According to DFT-LDA, tetragonal TiPbO3 (remark: doubtful: it relaxed to a cell whose proportions differ from the given one's by over 8%) has a volume of 12 Å³/atom. When it is measured, the volume is 12.68 Å³/atom (298 K, diffraction).